First-principles data

Crystal; Space group; Functional; Volume per atom [Å³ per atom]; experiment
cubic perovskite BaNbO3; #221; r2SCAN; 14; volume = 13.18 Å³/atom (diffraction)
CrFe3; Pm-3m; OFR2; 11; -